## KLaRu2O6 [P4/mmm, No. 123], sheared by +3.6% between the [110] and [001] axes
PBEsol results
mean distance to the nearest neighbour: 2.087 Å
shortest distance from O to its first shell of neighbours: 1.861 Å
longest distance from O to its first shell of neighbours: 1.998 Å

## NaYC2O6 [C2, No. 5], [100] axis strained uniaxially by +0.8%
PBE results
longest distance from Na to its first shell of neighbours: 2.625 Å
mean transverse strain: -0.189 %

## Rh2Ni3Al10 [P4/mmm, No. 123], under biaxial strain of +3% in the (001) plane
PET-OMat-S (machine-learned potential) results
volume: 16.6 Å³ per atom

## VWO5 [Pmc21]
PBE results
remark: doubtful: it includes the strain energy of another functional's geometry
energy of formation: -2.19 eV per atom

## inverse Heusler Mn2CoAl, under biaxial strain of +0.8% in the (001) plane
PBEsol results
remark: doubtful
largest spin moment on one atom: 2.450 μB
energy relative to the unstrained cell: 1.236 meV/atom
mean in-plane stress, positive in tension: 2.285 GPa

## GeSiC2 [P-4m2, No. 115], under biaxial strain of -2.25% in the (001) plane
PBE results
static permittivity: 10.6

## monoclinic hafnium(IV) oxide [P2_1/c, No. 14], under biaxial strain of -1% in the (010) plane
PBEsol results
mean electron mass: 1.16 electron masses

## wurtzite mercury(II) selenide [P6_3mc, No. 186]
Stillinger-Weber (force field) results
shear modulus (Hill average): 18.83 GPa
Young's modulus (Hill average): 50.37 GPa
elastic constant C11: 78.13 GPa
elastic constant C12: 40.25 GPa
elastic constant C13: 36.43 GPa
elastic constant C33: 81.95 GPa
measured: HgSe (F-43m): shear modulus 14.8 GPa (isotropic average of measured elastic constants)

## L10 FeNi [P4/mmm]
LDA results
remark: doubtful: it includes the strain energy of another functional's geometry
energy of formation: -0.03 eV per atom

## Ba2SnTiO6 [Fm-3m]
PBE results
density: 6.477 g/cm³
mean distance to the nearest neighbour: 2.187 Å
lattice constant a: 8.198 Å
mean distance from the Ba site to its 3 nearest neighbours: 2.899 Å

## Mg2CdZnSe4 [R-3m, No. 166]
MACE-MPA-0 (machine-learned potential) results
volume: 21.2 Å³ per atom

## AuAg2In [P3m1, No. 156], under biaxial strain of -1.2% in the (11-20) plane
PET-OMat-S (machine-learned potential) results
volume: 19.7 Å³ per atom

## tungsten monophosphide (WP) [P-6m2, No. 187]
PBE results
bulk modulus: 242 GPa

## CaAl2TiO6 [P4/mmm, No. 123]
SCAN results
remark: doubtful: it includes the strain energy of another functional's geometry
energy of formation: -2.98 eV per atom

## Mg2YCSb [P4/mmm, No. 123]
PET-OMAD-S (machine-learned potential) results
shear modulus (Hill average): 61.27 GPa
Young's modulus (Hill average): 145.9 GPa
Poisson's ratio (Hill average): 0.191
longitudinal speed of sound in a polycrystal: 5.857 km/s
transverse speed of sound in a polycrystal: 3.620 km/s
elastic Debye temperature: 443.4 K

## MgZnO2 [P3m1, No. 156], under biaxial strain of +2% in the (10-10) plane
PBE results
lowest optical phonon at the zone centre (negative if imaginary): 126.5 cm⁻¹
mean electronic relative permittivity: 3.804
long-wavelength refractive index (mean over directions): 1.950

## NaLiNb2O6 [R3]
HSE06@PBE results
calculated band gap: 6.02 eV

## SnSi3O8 [C2/m, No. 12], [010] axis strained by -3%, remaining dimensions unchanged
HSE06@PBE results
calculated smallest direct gap: 5.933 eV

## HfNb2CN2 [Imm2, No. 44], [010] axis strained uniaxially by +2.4%
PBEsol results
lattice constant a: 3.128 Å
lattice constant b: 4.508 Å
lattice constant c: 9.506 Å
density: 10.02 g/cm³
mean distance to the nearest neighbour: 2.204 Å
shortest distance from C to its first shell of neighbours: 2.171 Å

## SiSe2 [P3121], +1% biaxial strain in the (0001) plane, other dimensions held
PBEsol results
mean distance to the nearest neighbour: 2.306 Å
shortest distance from Se to its first shell of neighbours: 2.306 Å
longest distance from Se to its first shell of neighbours: 2.312 Å

## NiIn2 [P-3m1, No. 164]
r²SCAN+rVV10 results
density of states within about 0.2 eV of the Fermi level: 0.573 states/eV per atom
mean Fermi velocity: 6.256 10⁵ m/s

## β-stannous sulfide [Cmcm, No. 63], [001] axis strained uniaxially by -0.8%
rev-vdW-DF2 results
longest distance from S to its first shell of neighbours: 2.902 Å
mean transverse strain: 0.241 %

## AgBiO2 [R-3m, No. 166]
r²SCAN+SOC results
volume: 15.4 Å³ per atom

## trechmannite (AgAsS2), under biaxial strain of +2% in the (0001) plane
PET-MAD-S 1.6 (machine-learned potential) results
volume: 22.3 Å³ per atom
measured: unstrained AgAsS2 (R-3): volume 21.44 Å³/atom (diffraction)